DFT results

Task: estimate the DFT (LDA) result for orthorhombic GeSe (+0.75% [010] uniaxial strain) (remark: doubtful).
Answer: mh* (harmonic average over directions) 1.533 m₀

Task: estimate the r²SCAN+D3(BJ) result for C10H4Cl2N2S (space group P-1).
Answer: mean atomic volume 12.5 A^3/atom
In experiments on C10H4Cl2N2S (P-1), the volume is 13.25 Å³/atom (299 K, diffraction).

Task: estimate the DFT-HSE06 result for Cs2RbAsF6 (space group Fm-3m) (-2.4% biaxial strain in the (110) plane).
Answer: computed VBM–CBM gap 5.73 eV

Task: estimate the SevenNet-l3i5 (machine-learned potential) result for the titanium palladium nickel germanide Ti2Pd3NiGe3 (space group Amm2, No. 38) ((001) biaxial strain, ε = +1.5%).
Answer: energy difference ΔE with respect to the unstrained lattice 4.022 meV/atom and direction-averaged in-plane stress σip (positive for tension) 2.767 GPa

Task: estimate the SG4 result for ordered Cd0.4Hg0.6Se (space group I-4m2, No. 119) (remark: doubtful: it includes the strain energy of another functional's geometry).
Answer: heat of formation -0.32 eV atom⁻¹

Task: estimate the rMS-RPBEl result for UPtP2 (space group P4/nmm) (remark: doubtful: it includes the strain energy of another functional's geometry).
Answer: heat of formation -0.66 eV atom⁻¹

Task: estimate the HSE06+D3 result for OCl2 (space group I41/amd, No. 141) (at a pressure of 0.5 GPa).
Answer: length of lattice vector a 7.688 angstrom, c lattice constant 9.503 angstrom, ρ_calc 2.055 g/cm^3, ⟨dNN⟩ 1.680 angstrom, min. O–1NN distance 1.680 angstrom and maximum first-shell bond length around oxygen 1.680 angstrom

Task: estimate the DFT-r2SCAN result for the Fe-Mn-Ni compound Fe2Mn5Ni3 (space group C2/m, No. 12) (at the lattice parameters of Fe2Pt5Ni3).
Answer: density of states within about 0.2 eV of the Fermi energy 0.603 states/eV per atom, near-EF spin polarization -45.25 % and largest local spin magnetic moment μ_spin 3.870 Bohr magnetons